monoclinic Nb2Pb2O7 (space group C2/m) | HSE06 | formation enthalpy -2.22 eV per atom
Hf2Rh2GaAl (space group P-6m2) | optPBE-vdW | formation enthalpy -0.74 eV per atom
orthorhombic GaAlLi2K4P4 (space group I222), pressure: 8 GPa | MS2 | calculated E_g 2.30 eV
tetragonal Pt9FeW2 (space group P4/mmm) | PBEsol+SOC | electronic DOS in a window of about ±0.4 eV centered on the Fermi energy 1.049 states/eV per atom | maximum local spin moment 3.153 μB | maximum absolute local orbital moment 0.075 μB
tetragonal NiPd2 (space group I4/mmm), spin-paired calculation | PBEsol | a-axis length 2.718 angstrom | c-axis length 10.73 angstrom | ρ 11.38 g/cc | mean nearest-neighbour distance 2.560 angstrom
cubic PtSTe (space group F-43m) | SevenNet-0 (machine-learned potential) | VRH shear modulus G 3.38 GPa | VRH-averaged elastic modulus E 9.69 GPa | C11 24.73 GPa | C12 23.57 GPa | C44 8.68 GPa | polycrystalline Poisson's ratio ν (Hill average) 0.433
monoclinic InGeP (space group Cm) | PBEsol | lowest Γ-point phonon frequency excluding acoustic modes (imaginary reported as negative) 47.06 cm⁻¹
tetragonal In2NBi (space group P4/nmm) | SevenNet-l3i5 (machine-learned potential) (remark: without LO-TO splitting) | highest phonon wavenumber at q = 0 (without LO–TO splitting) 329 cm⁻¹
NiCu3O6 (space group Cmmm) | vdW-DF | calculated E_g 0.00 eV
cubic GaFe2Ti (space group Fm-3m), biaxially strained by -0.75% in the (001) plane | PBEsol | mean Fermi speed 1.994 10⁵ m/s | spin polarization P close to the Fermi level -79.55 % | maximum local spin moment 0.578 μB | strain energy 1.548 meV per atom | average of the two in-plane principal stresses (tension taken as positive) -2.519 GPa
TiTa2NiAl8 (space group Fmmm), Fmmm order with 100% unlike pairs | PBEsol+DMFT | max. long-lived d moment (PM state) 0.119 μB | maximum instantaneous local moment of a d shell 1.638 μB | m*/m_band 1.071
rhombohedral Fe3Pt2Co3 (space group R-3m) | PBEsol+DMFT | max. long-lived d moment (PM state) 2.611 μB | maximum instantaneous local moment of a d shell 2.817 μB
trigonal Al6Cu3Co (space group P3m1) | r2SCAN | a-axis length 4.079 angstrom | c-axis length 9.825 angstrom | ρ 4.825 g/cc | mean nearest-neighbour distance 2.419 angstrom
rhombohedral Hg2Cd2SSe3 (space group R3m) | PET-MAD-S 1.6 (machine-learned potential) (remark: without LO-TO splitting) | highest phonon wavenumber at q = 0 (without LO–TO splitting) 263 cm⁻¹
MnGa2Se4 (space group I-4), spins parallel | r2SCAN | maximum local spin moment 4.236 μB [lab value: MnGa2Se4 (I-4): ordered moment = 4.8 μB (for Mn, neutron powder diffraction at 4.2 and 3 K)]
rhombohedral Bi4Ga4CdSe (space group R3m), pressure: 2 GPa | PBEsol | atomic volume 29.8 Å³/atom
trigonal RuMo (space group P-3m1) | MS-PBEl | atomic volume 14.6 Å³/atom
CdHgSeTe (space group Pmm2) | HSE06 | calculated lowest direct bandgap 0.493 eV
orthorhombic HgCu2SiSe2Te2 (space group Ama2) | PET-MAD-S 1.6 (machine-learned potential) | bulk modulus B 56 GPa
ZrTiSe2H2Br2 (space group R3m), -2.25% biaxial strain in the (0001) plane, other dimensions held | TASK | calculated lowest direct bandgap 1.774 eV
trigonal Pd2AsTe3 (space group P-3m1) | r2SCAN | bulk modulus B 50 GPa
NbRuCu (space group I4mm) | SG4 | C13 158.1 GPa | C33 361.5 GPa | C44 81.39 GPa | polycrystalline Poisson's ratio ν (Hill average) 0.371
trigonal Al2Ni3PdTi2 (space group P3m1), [1-100] axis strained by +2%, remaining dimensions unchanged | EAM (force field) | strain energy 1.976 meV per atom | uniaxial stress σ (positive in tension) 1.963 GPa
trigonal Al2Li3PdZr2 (space group P3m1) | LDA (remark: doubtful: it includes the strain energy of another functional's geometry) | formation enthalpy -0.16 eV per atom